Computed values

cubic AuAgLi2 (Fm-3m, No. 225), cell parameters taken from AuAgZn2 / vdW-DF-cx / bulk modulus 58 GPa
rhombohedral ordered Cd0.5Mg0.5Te (R3m, No. 160) / GGA-PBEsol / bulk modulus 39 GPa
rhombohedral CuGaS2 (R-3m, No. 166) / MACE-MPA-0 (machine-learned potential) / bulk modulus 71 GPa [experimental value: CuGaS2 (I-42d): bulk modulus 96 GPa]
tetragonal ordered Mg0.75Zn0.25O (P4/mmm, No. 123) / GGA-PBEsol / bulk modulus 165 GPa
B2 CuPd (Pm-3m, No. 221) / r²SCAN / bulk modulus 173 GPa
bromellite (BeO) / GGA-PBEsol / bulk modulus 217 GPa [experimental value: bulk modulus 220 GPa (room temperature or extrapolated to static limit)]
trigonal RuMoCSi (P3m1, No. 156) / MACE-MPA-0 (machine-learned potential) / bulk modulus 214 GPa
zinc-blende GaSb (F-43m), -1% uniaxial strain along [001] / GGA-PBEsol / bulk modulus 53 GPa [experimental value: unstrained GaSb (F-43m): bulk modulus 57.4 GPa (single crystal, 302 K, from single-crystal elastic constants)]
tetragonal HfRuNiSi2 (I-4m2, No. 119) / r²SCAN / bulk modulus 203 GPa
C15 NaPt2 / GGA-PBEsol / bulk modulus 142 GPa
tetragonal GaBSb2 (P-4m2, No. 115) / PET-OMAD-S (machine-learned potential) / bulk modulus 69 GPa
hexagonal NbP (P-6m2, No. 187) / LDA / bulk modulus 206 GPa [experimental value: NbP (I41md): bulk modulus 207 GPa (synchrotron XRD in a diamond anvil cell)]
tetragonal MgGa2GeN4 (I-4, No. 82) / PET-OMAD-S (machine-learned potential) / bulk modulus 167 GPa
zinc-blende GaAs (F-43m, No. 216) / GGA-PBEsol / bulk modulus 70 GPa [experimental value: bulk modulus 78.4 GPa (zincblende)]
Heusler ScPd2Al (Fm-3m, No. 225) / GGA-PBEsol / bulk modulus 146 GPa
cubic VFe2Cd (Fm-3m, No. 225) / GGA-PBEsol (remark: doubtful) / bulk modulus 167 GPa
tetragonal BaPbMo2O8 (I-4, No. 82) / PET-OMAD-S (machine-learned potential) / bulk modulus 65 GPa
tetragonal Hf2Ni2SnGe (P-4m2, No. 115) / PET-OMAD-S (machine-learned potential) / bulk modulus 138 GPa
rutile GeO2 / GGA-PBEsol / bulk modulus 229 GPa [experimental value: bulk modulus 258 GPa (argutite, isothermal)]
tetragonal ordered Hf0.5Ti0.5 (P4/mmm, No. 123) / GGA-PBEsol / bulk modulus 111 GPa
tetragonal Hf2Cd (I4/mmm, No. 139) / GGA-PBEsol / bulk modulus 99 GPa
Pt2Al3 (P-3m1) / GGA-PBEsol / bulk modulus 167 GPa
AlB2-type TaB2 (P6/mmm) / PET-OMAD-S (machine-learned potential) / bulk modulus 268 GPa [experimental value: bulk modulus 336.3 GPa (AlB2-type hexagonal, powder, equation of state from high-pressure X-ray diffraction)]
cubic BAs, biaxially strained by +2.25% in the (001) plane / GGA-PBEsol / bulk modulus 122 GPa [experimental value: unstrained BAs (cubic, F-43m): bulk modulus 142 GPa (single crystal)]